First-principles data

Calculations on the (010) surface of TiNbB2 in Amm2 (4.9 Å film) with GGA-PBE yield a work function Φ of 3.90 eV.
With WC, we obtain for a Ti3CN2(001) slab in Immm, no. 71 (13.5 Å thick) a work function Φ of 2.66 eV.
Calculations on a tetragonal tungsten disilicide(001) slab in I4/mmm, no. 139 (15.7 Å thick) with GGA-PBE yield a work function Φ of 4.49 eV. In the lab, WSi2 (I4/mmm) shows a work function of 4.7 eV (300 K).
Calculations on a NiAs-type chromium monotelluride(11-20) slab in P63/mmc, no. 194 (4.1 Å thick) with GGA-PBEsol yield a work function Φ of 4.34 eV.
Calculations on a two-dimensional crystal of copper(II) selenide (CuSe) in P4/nmm, no. 129 (2 monolayers) with PBE+D3(BJ) yield a work function Φ of 5.53 eV.
Calculations on a (10-10)-cut slab of TaMoN2 (≈7 Å thick, N → P substitution at the outermost N sites) with GGA-PBEsol yield a work function Φ of 5.02 eV.
With GGA-PBEsol, we obtain for a (010)-cut slab of CoNiSi2 (~12 Å thick, indexed on the ordered crystal's axes, outermost Co replaced by Ir) a work function Φ of 4.66 eV.
With GGA-PBE, we obtain for the (110) surface of L10 AuAg in P4/mmm (10.3 Å film) a work function Φ of 4.55 eV.
With GGA-PBEsol, we obtain for a NiAgIn3(11-20) slab in P3m1, no. 156 (9.3 Å thick) a work function Φ of 4.32 eV.
With WC, we obtain for the (110) surface of B2 PtAl in Pm-3m (19.7 Å film) a work function Φ of 4.90 eV.
Calculations on the (110) face of thorium monosulfide (ThS) in Fm-3m, no. 225 (10.0 Å thick) with r²SCAN yield a work function Φ of 3.00 eV. Experiment gives ThS (Fm-3m) a work function of 3.4 eV (Richardson constant 100 A/cm2K2).
Calculations on I substituting for Te in a sheet of BiSbSe2Te (25% I) with HSE03 (remark: doubtful) yield a work function Φ of 4.47 eV.
With r²SCAN, we obtain for a (010) film of Fe3Co (about 8 Å thick ({110} on the underlying cubic axes), with Mn for the outermost Co) a work function Φ of 4.78 eV.
Calculations on the (100) surface of Ca2CuO2Cl2 in I4/mmm (7.6 Å film) with DFT-LDA yield a work function Φ of 5.26 eV.
With GGA-PBEsol, we obtain for the (110) face of palladium (Pd) in Fm-3m, no. 225 (5.5 Å thick) a work function Φ of 5.07 eV. In the lab, it shows a work function of 5.07 eV (single crystal, (110) face, recommended from several methods).
With GGA-PBE, we obtain for a MnP-type nickel monosilicide(001) slab in Pnma, no. 62 (8.3 Å thick) a work function Φ of 4.41 eV. In the lab, NiSi (Pnma) shows a work function of 4.84 eV (approximate value).
Calculations on a FeSi-type RhSn(001) slab (7.7 Å thick) with GGA-PBE yield a work function Φ of 4.52 eV.
Calculations on a two-dimensional crystal of PbSnO2 in P4mm, no. 99 (3 monolayers) with DFT-LDA (remark: doubtful) yield a work function Φ of 5.42 eV.
Calculations on the (10-11) face of platinum diarsenide (PtAs2) in P-3m1, no. 164 (7.8 Å thick) with GGA-PBE yield a work function Φ of 4.68 eV.
Calculations on a ScInN2(010) slab in C2/m, no. 12 (4.8 Å thick) with GGA-PBEsol yield a work function Φ of 4.14 eV.
Calculations on a hexagonal rhenium diboride(10-10) slab (7.6 Å thick) with r2SCAN+D3(BJ)-ATM yield a work function Φ of 4.82 eV.
With DFT-LDA, we obtain for a rutile vanadium dioxide(001) slab (5.7 Å thick) a work function Φ of 5.26 eV. When VO2 (P21/c) is measured, the work function is 4.81 eV.
With PBE+D3, we obtain for a bcc indium(110) slab (10.8 Å thick) a work function Φ of 3.72 eV. As measured, In (I4/mmm) has a work function of 4.12 eV.
With r²SCAN, we obtain for a two-dimensional crystal of CuSnO2 in P4mm, no. 99 (3 monolayers) (remark: doubtful) a work function Φ of 4.99 eV.
With RPBE, we obtain for a B11 TiAg(100) slab (8.6 Å thick) a work function Φ of 3.10 eV.
Calculations on a (100)-cut slab of osmium diantimonide (OsSb2) (≈9 Å thick, Sb → P substitution at the outermost Sb sites) with r²SCAN yield a work function Φ of 5.03 eV.
With GGA-PBE, we obtain for a NbW(100) slab in Cmmm, no. 65 (11.2 Å thick) a work function Φ of 3.91 eV.
Calculations on a two-dimensional crystal of NbSSe with GGA-PBEsol (remark: doubtful) yield a work function Φ of 5.87 eV.
Calculations on a (001)-cut slab of nickel germanide (NiGe) (thickness ≈ 9 Å) with GGA-PBEsol yield a work function Φ of 4.55 eV.
Calculations on sulfur on the chlorine site in a sheet of zirconium monochloride (ZrCl) (S doping level: 25%) with r²SCAN (remark: doubtful) yield a work function Φ of 5.50 eV.
With DFT-LDA, we obtain for a NiCuAl(100) slab in Imm2, no. 44 (4.1 Å thick) a work function Φ of 4.25 eV.
With GGA-PBE, we obtain for a RuPdSi4(11-20) slab in R-3m, no. 166 (4.0 Å thick) a work function Φ of 4.67 eV.